Calculated properties

| compound | space group | case | measured | method | remark | result |
|---|---|---|---|---|---|---|
| Ti2HfSiO8 | Pmmm | - | - | DFT-PBEsol | - | formation enthalpy -3.05 eV atom⁻¹ |
| GaNiY | Pnma | - | - | DFT-PBE | - | average volume per atom 18.1 Å^3/atom |
| ordered ReS1.5Te0.5 | P3m1 | - | - | DFT-PBE | - | net spin moment 0.07 μ_B/atom |
| Au2Na2TeSe | P4mm | - | - | DFT-r2SCAN | without LO-TO splitting | highest-frequency Γ mode without LO–TO splitting 168 cm^-1 |
| Na6GeS | P-6m2 | at 4 GPa | - | DFT-PBE | - | average DOS within approximately ±0.2 eV of the Fermi level 0.252 states/eV per atom |
| orthorhombic FeS2 | - | (001) biaxial strain, ε = -1% | unstrained FeS2 (Pnnm): volume = 13.61 Å³/atom (diffraction) | DFT-PBE | - | average volume per atom 13.4 Å^3/atom |
| Al6Cu2Co | P-3m1 | - | - | PET-OMat-S (machine-learned potential) | without LO-TO splitting | highest-frequency Γ mode without LO–TO splitting 316 cm^-1 |
| VNb3TaN5 | R3m | at 6 GPa | - | DFT-r2SCAN | - | ΔV/V_0 -1.817 % |
| AgTi3 | Pm-3m | - | - | DFT-PBEsol | - | mass density 6.348 g/cm^3; average nearest-neighbor distance 2.854 Å; lattice parameter along the a axis 4.037 Å; mean distance between the silver site and the 12 closest atoms 2.854 Å |
| PbSrRb2Br6 | P21/c | - | - | DFT-PBE | - | average volume per atom 40.0 Å^3/atom |
| Al2NP | Ima2 | - | - | MACE-MPA-0 (machine-learned potential) | - | Hill shear modulus 51.08 GPa; polycrystalline Young's modulus (Hill) 133.1 GPa; max. Γ phonon freq. (computed cell) 650.3 cm^-1; relative energy vs. R3m ordering -25.60 meV/atom |
| AgW3 | Cmmm | at 4.5 GPa | - | DFT-r2SCAN | - | average DOS within approximately ±0.2 eV of the Fermi level 0.581 states/eV per atom; Fermi velocity averaged over the Fermi surface 5.476 10⁵ m/s |
| Ga6PSb5 | Cm | - | - | DFT-r2SCAN | - | mean distance between the phosphorus site and the 4 closest atoms 2.455 Å |
| Y3Si6N11 | P4bm | at 3 GPa | - | GFN1-xTB (tight binding) | doubtful | m_h* (harmonic average over directions) 3.499 m₀ |
| CoFeC2O6 | R-3 | (0001) biaxial strain, ε = -1.6% | - | PBE+U | - | average DOS within approximately ±0.2 eV of the Fermi level 0.418 states/eV per atom; spin polarisation in the vicinity of the Fermi level -100 %; highest spin magnetic moment among all atomic sites 3.655 Bohr magnetons |
| NbSiC2 | P3m1 | +1.5% axial strain in the [1-100] direction | - | DFT-r2SCAN | - | average DOS within approximately ±0.4 eV of the Fermi level 0.368 states/eV per atom |
| ordered ZnS0.5Se0.5 | P3m1 | -0.75% axial strain in the [0001] direction | - | PET-OMat-S (machine-learned potential) | - | total energy per atom referenced to zero strain 0.445 meV/atom; tension-positive uniaxial stress -0.829 GPa |
| SnVS2Se2 | - | sheet | - | DFT (LDA) | - | work function Φ 5.85 eV |
| ordered Ge0.5Sn2.5N4 | Pm | - | - | DFT-r2SCAN | - | effective mass of electrons 0.13 m₀ |
| ordered TaSe0.5S0.5 | P-6m2 | - | - | DFT-PBEsol | - | average DOS within approximately ±0.2 eV of the Fermi level 0.649 states/eV per atom; Fermi velocity averaged over the Fermi surface 5.222 10⁵ m/s |
| MgCd2SeTe2 | P3m1 | (0001) biaxial strain, ε = +1% | - | PBE0@PBE | - | computed bandgap 1.86 eV |
| Ti3ScO4 | Cmmm | - | - | AM05+U | - | average DOS within approximately ±0.2 eV of the Fermi level 0.515 states/eV per atom |
| VLi3O4 | Pnma | - | - | DFT (LDA) | doubtful: it includes the strain energy of another functional's geometry | formation enthalpy -2.59 eV atom⁻¹ |
| Al3CuNi | P-3m1 | - | - | DFT-PBEsol | - | average DOS within approximately ±0.2 eV of the Fermi level 0.190 states/eV per atom |
| YNbO4 | P21/c | +2.4% uniaxial strain along [001] | unstrained YNbO4 (C2/c): band gap = 4.1 eV | PBE0@PBE | - | computed bandgap 4.65 eV |
| TiSnPb2O6 | P4/mmm | - | - | DFT-PBE | - | average volume per atom 13.3 Å^3/atom |
| SnSi5C4Ge2 | P3m1 | - | - | optB86b-vdW | - | average volume per atom 14.5 Å^3/atom |
| Al3YLa2O9 | Cmmm | (001) biaxial strain, ε = +2.4% | - | DFT-PBE | - | longest center-to-vertex distance in the La coordination polyhedron 2.810 Å; strain perpendicular to the (001) plane -1.648 % |
| CuNiIr2 | I4/mmm | - | - | DFT-PBEsol | - | formation enthalpy 0.17 eV atom⁻¹ |
| MoZrN2 | R-3m | - | - | DFT-PBE | - | formation enthalpy -0.94 eV atom⁻¹ |
| TiO2 | P3221 | +1.6% biaxial strain in the (0001) plane | unstrained TiO2 (P42/mnm): volume = 10.40 Å³/atom (diffraction) | PET-OMAD-S (machine-learned potential) | - | average volume per atom 19.8 Å^3/atom |
| NiPd2CoGe4 | Pm | (001) biaxial strain, ε = -0.5% | - | DFT-PBEsol | - | average volume per atom 14.3 Å^3/atom |